| Compound | Space group | Case | Functional | Volume [Å³ per atom] | observed |
|---|---|---|---|---|---|
| SnGe | P63mc | - | PET-OMAD-S (machine-learned potential) | 28.5 | - |
| MgNi4O6 | Cmcm | - | PBE+U | 9.5 | - |
| MnAu2 | I4/mmm | +2.4% (001) biaxial strain | optB86b-vdW | 16.7 | - |
| InGaAl2N4 | Pm | +1.5% (010) biaxial strain | GGA-PBEsol | 12.1 | - |
| ThLa | Pm-3m | - | SevenNet-0 (machine-learned potential) | 33.6 | - |
| GeSi3 | C2 | - | GGA-PBE | 19.2 | - |
| t-hafnium oxide | - | - | SCAN | 10.9 | HfO2 (P21/c): volume = 11.53 Å³/atom (diffraction) |
| In3AlN4 | Pc | - | PET-OMat-S (machine-learned potential) | 14.5 | - |